crystal & symmetry & case & theory & remark & calculated electronic band gap [eV] & lab value \\
\hline
WMo & Fd-3m & (111) surface, 10.9 Å film & HSE06 & - & 0.0 & - \\
BiTlRbCs(010) slab & Imm2 & 9.4 Å film & HISS & - & 0.3 & - \\
Ga6PAs5(100) slab & C2 & 17.9 Å film & HSE06 & - & 1.5 & - \\
SnAg4Se5 & I4/m & - & PBEsol & - & 0.0 & - \\
Hg2Cd2SeS3 & Cm & - & LDA & - & 0.0 & - \\
lanthanum(III) iodide (LaI3) & Cmcm & nanosheet, 3 layers & TASK & - & 3.0 & bulk LaI3 (Cmcm): band gap 3.3 eV \\
Au4Ag3In2 & C2/m & (001) surface, 8.4 Å film & r²SCAN & - & 0.0 & - \\
PtBaTe(11-20) slab & P63/mmc & 6.9 Å film & HSE12 & - & 1.3 & - \\
Zn2SrRb2SeS3 & Cm & - & evGW0@r2SCAN & - & 3.9 & - \\
RhInF6 & C2/m & nanosheet, 2 layers & HSE06+D3 & - & 4.0 & - \\
Ca2MnO4 & Pbam & - & r2SCAN+rVV10 & - & 1.8 & - \\
CrBa3N3(0001) slab & P63/m & 10.8 Å film & HSE06 & - & 0.3 & - \\
TaNaN2(110) slab & I-42d & 15.0 Å film & HSE06 & - & 1.9 & - \\
CoAu2Zn5 & - & (100) film, about 8 Å thick (on the ordered crystal's own axes), with Ag for the outermost Au & PBEsol & - & 0.0 & - \\
Cu2NiCo(11-20) slab & P-6m2 & 7.4 Å film & HSE06 & - & 0.0 & - \\
BiInRh & F-43m & - & PBEsol & - & 0.0 & - \\
NiY2P & Amm2 & - & MGGAC & - & 0.0 & - \\
Cs2AgF4 & I4/mmm & (001) surface, 14.4 Å film & HSE06 & - & 0.0 & bulk Cs2AgF4 (phase not stated): optical gap 2.2 eV (optical absorption) \\
Au3Ag3Ga & P63/m & (10-11) surface, 7.6 Å film & MS-B86bl & - & 0.0 & - \\
ZrCrCN(11-20) slab & R3m & 7.9 Å film & HSE12s & not the ground state & 0.0 & - \\
AgInBi & Immm & (100) surface, 6.2 Å film & r2SCAN+SOC & - & 0.0 & - \\
CdPb4S5(010) slab & Immm & 11.7 Å film & HSE12s & - & 1.7 & - \\
VPtGa & I4mm & (110) surface, 5.9 Å film & HSE06 & - & 0.0 & - \\
PbMnTeO6(11-20) slab & P312 & 7.7 Å film & HISS & not the ground state & 3.2 & - \\
Ti2CrZn & P4/mmm & - & vdW-DF2 & - & 0.0 & - \\
strontium fluorotitanate (SrTiF6) & Fm-3m & - & PBEsol & - & 5.0 & - \\
Au2NiSc3(10-10) slab & P-3m1 & 4.0 Å film & PBEsol & - & 0.0 & - \\
TaZr3Te8 & R-3m & nanosheet, 1 layer & r2SCAN+D3(BJ) & - & 0.0 & - \\
Cu7Ag & I4/mmm & - & HSE06 & - & 0.0 & - \\
In4AuNi2 & - & thin film exposing the (10-11) face, about 7 Å thick (on the ordered crystal's own axes) & SOGGA & - & 0.0 & - \\
AgNbZr2 & - & thin film exposing the (110) face, about 7 Å thick & HSE06 & - & 0.0 & - \\
In2Au6Pd(010) slab & C2/m & 8.2 Å film & r²SCAN & - & 0.0 & - \\